Calculated properties

Task: estimate the r²SCAN result for the molybdenum tungsten boride MoWB8 (Pmmn) (2 + 2 superlattice).
Answer: volume 8.5 Å^3/atom

Task: estimate the PBE+D3(BJ) result for a two-dimensional crystal of InGaSSe (two layers, turned 180°, Se over a hollow).
Answer: theoretical E_g 1.15 eV

Q: What does PBE give for Pd2GeSi (Pmn21)?
A: The mass per unit volume is 8.233 g cm⁻³, the average nearest-neighbor distance is 2.499 Å, the lattice constant a is 3.449 Å, the b lattice parameter is 5.830 Å, the c is 6.290 Å and the mean Pd–neighbor distance (10 nearest neighbors) is 2.734 Å.

Task: estimate the r²SCAN result for V4C2AsP (P-6m2) (1 + 1 superlattice).
Answer: electronic DOS in a window of about ±0.4 eV centered on the Fermi energy 0.486 states/eV per atom

Task: estimate the HSEsol result for a two-dimensional crystal of cobalt bromide CoBr2 (remark: doubtful: the run may have ended in a false, metastable or unconverged electronic or spin state).
Answer: theoretical E_g 3.23 eV

Q: What does LDA (VWN) give for a two-dimensional crystal of VSSe (two layers, parallel, Se over Se)?
A: The magnetic moment is 0.00 μB per atom.

Task: estimate the rev-vdW-DF2 result for a two-dimensional crystal of NbNI (two layers, turned 180°, I over N).
Answer: work function Φ 3.80 eV

Q: What does PBEsol give for the Sc-Ta-Nb-Ru compound Sc2TaNbRu4 (P4/nmm) (2 + 2 superlattice)?
A: The mass per unit volume is 10.26 g cm⁻³, the average nearest-neighbor distance is 2.720 Å, the lattice constant a is 4.445 Å, the c is 12.59 Å, the mean Ta–neighbor distance (8 nearest neighbors) is 2.721 Å and the mean Nb–neighbor distance (8 nearest neighbors) is 2.725 Å.

Task: estimate the PBE result for YAlSi (Cmcm).
Answer: lattice constant a 4.005 Å, b lattice parameter 10.31 Å, c 5.716 Å, mass per unit volume 4.052 g cm⁻³, average nearest-neighbor distance 2.749 Å and mean Si–neighbor distance (9 nearest neighbors) 2.841 Å
Measurements on YAlSi (Cmcm) find a = 3.995, b = 10.298, c = 5.708 Å (powder XRD refinement, on the paper's own axes).

Q: What does PBEsol give for GaAlBiSb (P3m1) (1 + 1 superlattice)?
A: The isotropic shear modulus μ (Hill approximation) is 24.72 GPa, the VRH-averaged elastic modulus E is 63.04 GPa, the elastic stiffness c11 is 83.32 GPa, the elastic stiffness c12 is 33.10 GPa, the elastic stiffness c13 is 22.48 GPa and the elastic stiffness c33 is 97.89 GPa.

Q: What does MACE-MPA-0 (machine-learned potential) give for AlB2N3 (P3m1)?
A: The volume is 7.5 Å^3/atom.

Q: What does GW (G0W0@PBE) give for InAlO3 (R3c)?
A: The theoretical E_g is 3.83 eV.

Q: What does LDA give for WSiGe (Cmme) (2 + 2 superlattice)?
A: The θ_D^el is 540.9 K.

Task: estimate the r²SCAN result for WC-type NbN (P-6m2).
Answer: lattice constant a 2.953 Å, c 2.876 Å, mass per unit volume 8.174 g cm⁻³, average nearest-neighbor distance 2.230 Å and mean N–neighbor distance (6 nearest neighbors) 2.230 Å
Experimentally, it has a = 2.94, c = 2.79 Å (diffraction). Experimentally, NbN (cubic, Fm-3m) has a density of 8.36 g/cm³ (theoretical (X-ray) density).

Q: What does PBE give for K4Ag2AsP (Amm2) (1 + 1 superlattice)?
A: The theoretical E_g is 1.19 eV.

Task: estimate the r²SCAN result for the Au-Cu-Sn compound AuCuSn (I4/mmm).
Answer: mass per unit volume 11.58 g cm⁻³, average nearest-neighbor distance 2.687 Å, lattice constant a 4.120 Å, c 12.81 Å and mean Au–neighbor distance (9 nearest neighbors) 2.788 Å

Q: What does PBE give for the Hf-Ti-Nb compound Hf5Ti5Nb2 (Pm) (1 + 1 superlattice)?
A: The E_form is 0.07 eV/atom.

Task: estimate the PBE result for Al2SbAs (Pmn21) (2 + 2 superlattice).
Answer: polycrystalline shear wave velocity 2.935 km s⁻¹ and θ_D^el 324.7 K

Q: What does PBEsol give for TaNbAsP (Imm2) (1 + 1 superlattice)?
A: The mean Ta–neighbor distance (6 nearest neighbors) is 2.564 Å.

Task: estimate the MACE-MPA-0 (machine-learned potential) result for the platinum cobalt silicide PtCoSi2 (Pmc21).
Answer: E_form -0.63 eV/atom

Q: What does LDA give for MnFeCo2Pt2Ni2 (Pmmm) (1 + 1 superlattice)?
A: The electronic DOS in a window of about ±0.4 eV centered on the Fermi energy is 1.105 states/eV per atom, the spin polarization ratio near the Fermi energy is -15.48 % and the highest spin moment of any atom is 3.046 Bohr magnetons.

Q: What does revPBE give for CoNiSi2Ge2 (P4mm) (1 + 1 superlattice) (remark: doubtful: it includes the strain energy of another functional's geometry)?
A: The E_form is -0.25 eV/atom.

Task: estimate the PBEsol result for CsLuScCAs (P4mm) (2 + 2 superlattice) (remark: doubtful).
Answer: electron effective mass m* 2.06 mₑ

Task: estimate the PBEsol result for orthorhombic FeS2.
Answer: E_form -0.71 eV/atom
Experimentally, it has a formation enthalpy of -169.4 kJ/mol (marcasite, 298 K).

Task: estimate the RPBE result for Hf2TaNbC2N2 (R3m) (1 + 1 superlattice) (remark: doubtful: it includes the strain energy of another functional's geometry).
Answer: E_form -1.04 eV/atom

Task: estimate the PBEsol result for the hafnium titanium oxide HfTiO4 (P-4m2) (remark: doubtful).
Answer: electron effective mass m* 1.03 mₑ

Task: estimate the BLYP result for the sodium tantalum niobium oxide Na2TaNbO6 (R3).
Answer: volume 12.6 Å^3/atom

Q: What does PBEsol give for the zinc mercury hafnium oxide ZnHgHf2O6 (R-3) (2 + 2 superlattice)?
A: The E_form is -2.47 eV/atom.

Task: estimate the PBE result for InAlPBi (P3m1).
Answer: mass per unit volume 5.426 g cm⁻³, average nearest-neighbor distance 2.615 Å, lattice constant a 4.284 Å, c 7.351 Å and mean Bi–neighbor distance (4 nearest neighbors) 2.829 Å

Task: estimate the PET-OMat-S+D3(BJ) (machine-learned potential) result for a two-dimensional crystal of WSeTe (two layers, parallel, Te over a hollow).
Answer: binding energy per unit area between the two layers 0.568 J/m²

Q: What does PW91 give for the aluminum gallium arsenide AlGaAs2 (P3m1) (1 + 1 superlattice)?
A: The volume is 23.7 Å^3/atom.

Task: estimate the r2SCAN+D3(BJ) result for a two-dimensional crystal of GaCBr (two layers, parallel, Br over C) (remark: doubtful).
Answer: electronic DOS in a window of about ±0.2 eV centered on the Fermi energy 0.125 states/eV per atom